Computed values

* Mg1 Se3 Te2 Zn4 in R3m, #160, +2% biaxial strain in the (0001) plane, other dimensions held: hybrid DFT (HSE06) wavenumber of the lowest-lying optical phonon at the Brillouin zone centre (negative if imaginary) 30.40 1/cm
* scandium yttrium aluminum nitride Sc2YAl2N5 in R3m, #160, -1.5% biaxial strain in the (0001) plane: hybrid DFT (HSE06) atomic volume 10.4 A^3/atom
* As1 Cd2 N3 Si2 in C2, #5: DFT (LDA) (remark: doubtful: it includes the strain energy of another functional's geometry) enthalpy of mixing ΔH_mix from the I-42d end members CdSiAs2 and CdSiN2 138.0 meV/atom
* BeZnSeTe in Pmm2, +0.5% uniaxial strain along [001]: PET-OMat-S+D3(BJ) (machine-learned potential) strain energy Es 0.101 meV/atom, stress along the uniaxial loading direction (positive for tension) 0.299 GPa
* intermetallic Y6ZnAg in I4/mmm, #139: hybrid DFT (HSE06) atomic volume 29.1 A^3/atom
* CdAl2O4 in Pnma: DFT (PBEsol) (remark: without LO-TO splitting) ω_max(Γ) 739 1/cm
* SrCuGa2Sn in Imm2, on the lattice of SrAuGa2Sn: DFT (PBEsol) density of states within about 0.2 eV of the Fermi energy 0.358 states/eV per atom, directionally averaged bare plasma frequency 5.196 eV, directionally averaged resistivity–mean free path product 14.96 10⁻¹⁶ Ω m²
* HfPtPdAg in I-4m2: PBEsol+DMFT largest persistent d-electron local moment in the paramagnet 0.019 μB, largest equal-time local magnetic moment of any d shell 0.761 μB, quasiparticle mass enhancement 1.004
* orthorhombic chromium monoboride: DFT (r2SCAN) atomic volume 8.2 A^3/atom [measured: volume 8.55 Å³/atom (diffraction)]
* magnesium aluminum titanium oxide MgAl2TiO6 in R-3, #148: mTASK (remark: doubtful) orientationally averaged effective hole mass (harmonic average) 1.126 m_0
* intermetallic MgAuZn in Pm, #6: DFT (PBEsol) wavenumber of the lowest-lying optical phonon at the Brillouin zone centre (negative if imaginary) 56.54 1/cm, electron-phonon coupling strength λ 0.409, electronic mean free path at room temperature 12.56 nm
* barium rhodium boride BaRh3B2 in P6/mmm, #191, +1% biaxial strain in the (0001) plane: r²SCAN+SOC density of states within about 0.2 eV of the Fermi energy 0.281 states/eV per atom, strain energy Es 3.406 meV/atom, mean in-plane normal stress in the tension-positive convention 3.827 GPa
* intermetallic CdRhNiHg in F-43m, #216: MACE-MPA-0 (machine-learned potential) atomic volume 16.4 A^3/atom
* intermetallic Nb3FeRh2 in P4/mmm, #123: DFT (PBEsol) atomic volume 14.8 A^3/atom
* silver zinc gallium telluride AgZn2GaTe4 in I-42m, #121: DFT (LDA) (remark: without LO-TO splitting) ω_max(Γ) 220 1/cm
* CuNi4Zn5 in P4/mmm: DFT (PBEsol) bulk elastic modulus 164 GPa